| formula | symmetry | case | experimental value | functional | remark | result |
|---|---|---|---|---|---|---|
| orthorhombic Al2CoMnPt2Ti2 | C222, no. 21 | C222 order | - | HSE | doubtful: it includes the strain energy of another functional's geometry | ΔE vs. P-4m2 order -1.694 meV per atom |
| scheelite-type PbWO4 | I41/a | - | volume = 14.99 Å³/atom (290 K, diffraction) | HSE | - | atomic volume 15.3 Å3/atom |
| WOBr2I2 | P-1 | P-1 order with 71% unlike pairs | - | r²SCAN+rVV10 | - | enthalpy of formation -1.05 eV atom⁻¹ |
| tetragonal As2Ga3N | I-4m2, no. 119 | - | - | PET-OMat-S+D3(BJ) (machine-learned potential) | - | enthalpy of formation -0.16 eV atom⁻¹ |
| trigonal Au4In3Sb3 | P3m1, no. 156 | - | - | r²SCAN+D3(BJ) | - | calculated bandgap 0.00 eV |
| tetragonal Cu3NbV2 | P4/mmm, no. 123 | - | - | HSEsol | - | atomic volume 12.9 Å3/atom |
| triclinic Se3Sr2 | P-1, no. 2 | - | - | GGA-PBEsol | - | Debye temperature (elastic) 203.2 K |
| ZrIr7 | Fm-3m | +1% uniaxial strain along [110] | - | r²SCAN | - | atomic volume 14.9 Å3/atom |